| Formula | Space group | Case | experimental value | Method | Calculated band gap [eV] |
|---|---|---|---|---|---|
| orthorhombic MoGe | #63 | - | - | PBEsol | 0.00 |
| tetragonal Cs₂LiOCl | #123 | - | - | HSE06 | 3.23 |
| tetragonal Ag₂Si | #129 | - | - | vdW-DF2 | 0.00 |
| LaNbO4 | I41/a | +3% uniaxial strain along [001], other dimensions held | unstrained LaNbO4 (monoclinic fergusonite, C2/c): band gap 4.35 eV (powder, UV-vis diffuse reflectance) | HSE06 | 5.77 |